hexagonal TeZn [No. 186] ((10-10)-plane biaxial strain: -0.75%) was studied in GGA-PBEsol, where its calculated band gap equals 1.30 eV. When TeZn (P63mc) is measured, the band gap is 2.3 eV (nanostructure, micro-photoluminescence of single nanowires at room temperature). Within HSE06 hybrid DFT, Mg5S3SeTe [Imm2] is found to have a calculated band gap of 2.54 eV. Within vdW-DF-cx, tetragonal Ag2CdI4 [No. 121] ((100)-plane biaxial strain: +2.4%) is found to have a calculated band gap of 1.63 eV. wurtzite ZnSe [P63mc] (-0.5% uniaxial strain along [11-20]) was studied in rMS-RPBEl, where its calculated band gap equals 1.58 eV. Experimentally, unstrained ZnSe (wurtzite, P63mc) has a band gap of 2.8 eV (300 K, direct). Within TASK, francium gold copper selenide (FrAu2CuSe2) [No. 12] (uniaxially strained by +1% along [010]) is found to have a calculated band gap of 2.39 eV. Within HSE06 hybrid DFT, MoSe3TeZr [No. 156] ((0001)-plane biaxial strain: -1%) is found to have a calculated band gap of 0.00 eV. Within AM05, NbWNiAl3 intermetallic [No. 160] is found to have a calculated band gap of 0.00 eV. lanthanum zinc nickel oxide (La2ZnNiO6) [No. 148] was studied in GGA-PBEsol, where its calculated band gap equals 1.01 eV. In2O3S3Si2 [No. 1] (uniaxially strained by +2% along [001]) was studied in HSE06 hybrid DFT, where its calculated band gap equals 2.71 eV. Ge2In4STe [No. 82] was studied in r2SCAN meta-GGA, where its calculated band gap equals 0.16 eV. Within r2SCAN0, AlLi2S2Se2Tl [No. 5] is found to have a calculated band gap of 3.01 eV. Within MS-B86bl, CrAu5 intermetallic [No. 123] (remark: not the ground state) is found to have a calculated band gap of 0.00 eV. magnesium cadmium zinc selenide (MgCd3Zn2Se6) [No. 156] was studied in HSE06 hybrid DFT, where its calculated band gap equals 1.86 eV. cadmium platinum phosphide (CdPt5P) [No. 123] was studied in HSE06 hybrid DFT, where its calculated band gap equals 0.00 eV. Within HSE06 hybrid DFT, V3Mo2 intermetallic [No. 166] (pressure: 3 GPa) is found to have a calculated band gap of 0.00 eV. Within HSE06 hybrid DFT, SrHg [Pm-3m] is found to have a calculated band gap of 0.00 eV.